Simulation summary

tetragonal Bi2O2Te (space group I4/mmm, No. 139) / DFT-PBE / density: 9.177 g cm⁻³ / average distance from each atom to its closest neighbor: 2.587 Å / lattice parameter a: 4.025 Å / unit cell dimension c: 12.90 Å / Te-site bond length averaged over the 20 nearest neighbours: 3.713 Å; vs measured: a = 3.98, c = 12.7 Å (tetragonal layered)
orthorhombic Al8CuNi6Pt (space group Pmmm, No. 47) / DFT (LDA) / near-Fermi-level density of states (DOS, window half-width ≈ 0.4 eV): 0.342 states/eV per atom
GaNb2C MAX phase / r²SCAN+rVV10 (remark: doubtful: it includes the strain energy of another functional's geometry) / ΔHf: -0.64 eV/atom
cubic Ag3Ta (space group Pm-3m, No. 221) / DFT-PBE / cell volume per atom: 18.1 Å^3/atom
monoclinic ordered Ga0.625Al0.375N (space group Cm, No. 8), ε_[001] = +0.75%, uniaxial / DFT-PBEsol / cell volume per atom: 11.1 Å^3/atom
CrMoN2 (space group P-3m1), -1.5% biaxial strain in the (0001) plane / DFT-PBE (remark: doubtful) / cell volume per atom: 8.9 Å^3/atom
hexagonal WN (space group P6_3mc, No. 186), initially wurtzite / DFT-r2SCAN (remark: doubtful: it includes the strain energy of another functional's geometry) / ΔE relative to P63mc: 180.2 meV atom⁻¹
hexagonal PtFeP (space group P-62m, No. 189) / SevenNet-l3i5 (machine-learned potential) / elastic stiffness c11: -88.80 GPa / elastic stiffness c12: 525.7 GPa / elastic stiffness c13: 172.4 GPa / elastic stiffness c33: 247.8 GPa / elastic stiffness c44: 28.63 GPa
TlGaS2, sheet, on the lattice of TlGaSe2 / DFT-PBEsol / theoretical lowest direct bandgap: 1.025 eV
tetragonal NbHfSr2O6 (space group P4/mmm, No. 123) / WC / near-Fermi-level density of states (DOS, window half-width ≈ 0.2 eV): 0.238 states/eV per atom
trigonal Ge2BiGaSe5 (space group P3m1, No. 156) / rev-vdW-DF2 / ΔHf: -0.32 eV/atom
Hf3VO8 (space group P-4m2) / DFT-r2SCAN (remark: doubtful: it includes the strain energy of another functional's geometry) / ΔHf: -3.36 eV/atom
rhombohedral NbKO3 (space group R3m, No. 160), ε_[11-20] = -0.5%, uniaxial / DFT-PBE (remark: doubtful) / hole conductivity effective mass (directional harmonic mean): 1.609 m₀
CdS (space group R3m), started as R3m (form 1) / DFT-PBE / lattice parameter a: 4.198 Å / unit cell dimension c: 71.84 Å / density: 4.595 g cm⁻³ / average distance from each atom to its closest neighbor: 2.568 Å / minimum distance from Cd to any other atom: 2.567 Å; vs measured: CdS (P63mc): density = 4.82 g/cm³ (300 K)
TaNbN2 (space group Pmma) / SevenNet-l3i5 (machine-learned potential) / compression modulus: 325 GPa
TiCrSb (space group P-62m) / DFT-PBE / net magnetic moment μ: 0.65 μB per atom
tetragonal ordered In0.5Ga0.5N (space group P-4m2, No. 115), +1% (001) biaxial strain, out-of-plane dimension fixed / DFT (LDA) / softest optical mode frequency at q = 0 (negative if unstable): 147.3 cm^-1
SnPtSe4, sheet, +1.2% uniaxial strain in its plane, at right angles to a shortest lattice vector / DFT (LDA) / strain energy: 1.075 meV atom⁻¹ / uniaxial stress (tension positive): 0.819 N/m
cubic AlV4Te8 (space group F-43m, No. 216) / SevenNet-0 (machine-learned potential) / ΔHf: -0.37 eV/atom
tetragonal InAuMn2 (space group P4/mmm, No. 123) / MACE-MPA-0 (machine-learned potential) / cell volume per atom: 17.1 Å^3/atom
monoclinic Ta3TiO8 (space group P2/m, No. 10) / MACE-MPA-0 (machine-learned potential) (remark: without LO-TO splitting) / highest-frequency Γ mode without LO–TO splitting: 633 cm^-1
hexagonal ordered Si0.5Sn0.5 (space group P6_3mc, No. 186) / WC / theoretical lowest direct bandgap: 0.321 eV
monoclinic ordered In0.5Al1.5O3 (space group Cm, No. 8), ε_biax = +1.6% in the (001) plane / SevenNet-l3i5 (machine-learned potential) / cell volume per atom: 10.6 Å^3/atom
rhombohedral MoHfNa2O6 (space group R3, No. 146), ε_[1-100] = +1.5%, uniaxial / PET-OMat-S (machine-learned potential) / cell volume per atom: 12.3 Å^3/atom
cubic ZrSe2 (space group Fm-3m, No. 225) / r²SCAN+D3(BJ) / cell volume per atom: 23.4 Å^3/atom
ScN (space group P63/mmc) / DFT-PBE / ΔHf: -1.60 eV/atom; vs measured: ScN (Fm-3m): formation enthalpy = -75 kcal/mol, or -1.63 eV/atom (298 K)
trigonal Sn2Ge5C (space group P3m1, No. 156) / MACE-MPA-0 (machine-learned potential) / elastic stiffness c44: 29.52 GPa / νH: 0.291 / empirically estimated Vickers hardness: 4.714 GPa / longitudinal wave velocity of the polycrystalline aggregate: 4.376 km s⁻¹ / polycrystalline transverse sound velocity: 2.374 km s⁻¹ / θD from elastic constants: 277.5 K
rhombohedral InBBi2 (space group R3m, No. 160) / DFT-r2SCAN / cell volume per atom: 27.4 Å^3/atom
monoclinic Zn5HgS6 (space group Pm, No. 6) / Stillinger-Weber (force field) / softest optical mode frequency at q = 0 (negative if unstable): 60.34 cm^-1
Sr3Si2P4 (space group C2/c) / DFT (LDA) (remark: doubtful: it includes the strain energy of another functional's geometry) / ΔHf: -0.91 eV/atom
PtPdAsI, freestanding sheet, +1% in-plane biaxial strain / DFT-PBE / theoretical E_gap: 0.00 eV
K2SeBr6 (space group Fm-3m) / DFT-r2SCAN / lattice parameter a: 10.48 Å / density: 3.668 g cm⁻³ / average distance from each atom to its closest neighbor: 2.829 Å / shortest Se–neighbor distance in the first coordination shell: 2.578 Å / distance from selenium to the furthest atom in its first coordination sphere: 2.578 Å; vs measured: a = 10.38 Å (K2PtCl6 type (J1_1))